formula & symmetry & case & observed & theory & V/N [Å³/atom] \\
\hline
HfCrAs4 & Cm & - & - & PET-OMat-S (machine-learned potential) & 18 \\
TiMo$_7$ & Im$\bar{3}$m & - & - & EAM (force field) & 16 \\
YInN$_2$ & P4/mmm & - & - & DFT (PBE) & 14 \\
NbSnS$_4$ & P$\bar{3}$m1 & - & - & PBE+D3(BJ) & 20 \\
V$_2$HfTa$_2$C$_5$ & Immm & biaxial ε$_∥$ = +0.8%, (010) plane & - & DFT (r2SCAN) & 11 \\
monoclinic GaVC2 & Cm & ε_biax = +4.5% in the (001) plane & - & DFT (PBEsol) & 12 \\
KMnSb & P4/nmm & - & volume 29.00 Å³/atom (diffraction) & PET-OMat-S (machine-learned potential) & 31 \\
CoPd$_2$Au$_2$Cu & Pm & biaxial ε$_∥$ = -1%, (001) plane & - & EAM (force field) & 14 \\